Computed values

[OFR2] CoNiTe2O2 (P4mm): volume = 17.4 Å³ per atom
[HSE06] Hf-Pt-Ag compound Hf4PtAg (P4/mmm): volume = 20.2 Å³ per atom
[vdW-DF-C09] half-Heusler TiIrAs, under an applied pressure of 2 GPa: volume = 16.9 Å³ per atom
[BLYP] Ba3HfSnPbO9 (P3m1): volume = 16.1 Å³ per atom
[PBEsol] sodium potassium zirconium selenide (NaK3ZrSe4) (P-43m): volume = 49.3 Å³ per atom
[LDA] Ta6MoRh (Cmmm): volume = 16.3 Å³ per atom
[rev-vdW-DF2] 1T-PtS2 (P-3m1), under an applied pressure of 6 GPa: volume = 16.3 Å³ per atom [observed: PtS2 (P-3m1) at ambient pressure: volume 18.26 Å³/atom (diffraction)]
[TM] Ir-Au compound Ir3Au (Cmmm): volume = 14.7 Å³ per atom